Computed values

| compound | symmetry | system | theory | remark | result | experiment |
|---|---|---|---|---|---|---|
| TiV3 | #63 | - | LAK | - | density of states within about 0.2 eV of the Fermi level 1.486 states/eV per atom | - |
| Ca3Ag2Ga | #65 | - | PET-MAD-S 1.6 (machine-learned potential) | - | bulk modulus 43 GPa | - |
| Pd8Si3Ge | #107 | - | GGA-PBEsol | - | formation energy -0.64 eV/atom | - |
| Mg4ZnS4Te | #82 | - | mBEEF | - | formation energy -1.33 eV/atom | - |
| Mg2Be3S4Se | #44 | - | DD-r2SCANH | - | calculated band gap 4.17 eV | - |
| TaIrRhAl | I-4m2 | - | vdW-DF3-opt2 | - | density of states within about 0.2 eV of the Fermi level 0.400 states/eV per atom; mean Fermi velocity 3.484 10⁵ m/s | - |
| 3R-molybdenum disulphide | - | (0001) plane strained biaxially by -1.6% | B1WC | - | calculated band gap 1.71 eV | - |
| TaZrCrRu | #99 | fixed TaNbCrRu cell | r²SCAN | without LO-TO splitting | highest zone-center phonon frequency 290 cm-1 | - |
| CsMg4As3 | #123 | - | rSCAN | - | calculated smallest direct gap 1.695 eV | - |
| CaSi2 | P4332 | - | HSE06 | - | calculated band gap 0.00 eV | CaSi2 (3-layer polytype, R-3m): band gap = 0 eV (metallic, no gap) |
| Sr2ZnNi3Si4N2 | #21 | - | rVV10 | - | density of states within about 0.4 eV of the Fermi level 0.352 states/eV per atom | - |
| BaSr2CaSeS3 | Pm | - | AM05 | - | formation energy -2.02 eV/atom | - |